{"compound": "ordered Ga0.4Al0.6N", "space_group": "No. 44", "system": "at p = 5 GPa", "method": "rMGGAC", "remark": "doubtful: the run may have ended in a false, metastable or unconverged electronic or spin state", "calculated E_gap [eV]": 4.04, "observed": "Ga0.4Al0.6N (alloy, wurtzite, P63mc): band gap = 4.72 eV (film, 295 K, optical transmission)"}
{"compound": "Ga2Ru", "space_group": "No. 70", "method": "DFT-HSE06", "calculated E_gap [eV]": 0.59, "observed": "band gap = 0.42 eV"}
{"compound": "SrBr2", "space_group": "No. 136", "method": "DFT-HSE06", "calculated E_gap [eV]": 5.61}
{"compound": "chalcopyrite AlCuSe2", "space_group": "No. 122", "system": "(100) in-plane biaxial strain of +2%, no out-of-plane cell relaxation", "method": "DFT-PBEsol", "calculated E_gap [eV]": 0.75, "observed": "unstrained AlCuSe2 (chalcopyrite, I-42d): band gap = 2.67 eV"}
{"compound": "InNi2PdSb", "space_group": "No. 156", "method": "DFT-HSE06", "calculated E_gap [eV]": 0.00}
{"compound": "Ru2Rh4In5Ga", "space_group": "I4mm", "method": "LDA+SOC", "calculated E_gap [eV]": 0.00}
{"compound": "A15 Cr3Pt", "space_group": "Pm-3n", "method": "DFT-HSE06", "calculated E_gap [eV]": 0.00}
{"compound": "Zr3NbC2N2", "space_group": "No. 65", "method": "optB88-vdW", "calculated E_gap [eV]": 0.00}
{"compound": "Si7C", "space_group": "No. 38", "method": "DFT-r2SCAN", "calculated E_gap [eV]": 0.00}
{"compound": "BiSbAs2", "space_group": "No. 160", "system": "-1% uniaxial strain parallel to [1-100]", "method": "HSE06+D3(BJ)", "calculated E_gap [eV]": 0.00}
{"compound": "ordered Al0.125Ga0.875N", "space_group": "No. 156", "method": "DD-RSH-CAM", "calculated E_gap [eV]": 4.04}
{"compound": "Ti2NbSe6", "space_group": "No. 148", "method": "HSE06+D3(BJ)", "calculated E_gap [eV]": 0.00}
{"compound": "Sc2MgGeO6", "space_group": "No. 164", "system": "(0001) in-plane biaxial strain of +1.6%, no out-of-plane cell relaxation", "method": "M05-2X", "calculated E_gap [eV]": 3.23}
{"compound": "Al2Nb3ZrC2", "space_group": "No. 156", "method": "DFT-r2SCAN", "calculated E_gap [eV]": 0.00}
{"compound": "V2AlC MAX phase", "space_group": "P63/mmc", "system": "-1.5% biaxial strain in the (10-10) plane", "method": "HISS", "calculated E_gap [eV]": 0.00, "observed": "unstrained V2AlC (MAX phase, P63/mmc): band gap = 0 eV (a metal, no gap)"}
{"compound": "SrYAgS2Se", "space_group": "Cmcm", "method": "DFT-HSE06", "calculated E_gap [eV]": 2.44}
{"compound": "InAlB2N4", "space_group": "I-42m", "method": "DD-RSH-CAM", "calculated E_gap [eV]": 4.62}
{"compound": "SnNi", "space_group": "No. 191", "method": "DFT (LDA)", "calculated E_gap [eV]": 0.00}
{"compound": "Cd4SnTe5", "space_group": "Immm", "method": "r²SCAN+SOC", "calculated E_gap [eV]": 0.00}
{"compound": "ScCo2Sn", "space_group": "Fm-3m", "system": "-1.5% biaxial strain in the (001) plane", "method": "r²SCAN+SOC", "calculated E_gap [eV]": 0.00}
{"compound": "TiZrHfS6", "space_group": "No. 8", "system": "-2.4% uniaxial strain parallel to [010]", "method": "r²SCAN+D3(BJ)", "calculated E_gap [eV]": 0.58}
{"compound": "ordered Mg0.25Cd0.75O", "space_group": "No. 215", "system": "-1.5% uniaxial strain parallel to [110]", "method": "DFT-HSE06", "calculated E_gap [eV]": 1.81}
{"compound": "RhTiBaP2", "space_group": "No. 22", "method": "DFT-HSE06", "calculated E_gap [eV]": 0.00}
{"compound": "N3Cl", "space_group": "No. 36", "system": "at p = 8 GPa", "method": "DFT (LDA)", "calculated E_gap [eV]": 1.35}
{"compound": "K2Mg2SbBi", "space_group": "P4mm", "method": "DFT-r2SCAN", "calculated E_gap [eV]": 1.39}
{"compound": "ScMnGe", "space_group": "P-62m", "method": "HSE12s", "calculated E_gap [eV]": 0.00}
{"compound": "ordered MgSe0.5Te0.5", "space_group": "No. 123", "method": "r²SCAN50", "calculated E_gap [eV]": 3.67}
{"compound": "HfMnBr6", "space_group": "No. 148", "method": "PBEsol+DMFT", "calculated E_gap [eV]": 2.91}
{"compound": "Y2In2AlN5", "space_group": "R-3m", "system": "+1.5% shear strain between [0001] and [11-20]", "method": "TASK", "calculated E_gap [eV]": 2.37}
{"compound": "NbKS2", "space_group": "No. 187", "method": "DFT-HSE06", "calculated E_gap [eV]": 1.31}
{"compound": "In2Te", "space_group": "No. 63", "system": "+1% equibiaxial strain in (100)", "method": "optB88-vdW", "calculated E_gap [eV]": 0.00}
{"compound": "CuPt2Ta", "space_group": "No. 139", "method": "r²SCAN+SOC", "calculated E_gap [eV]": 0.00}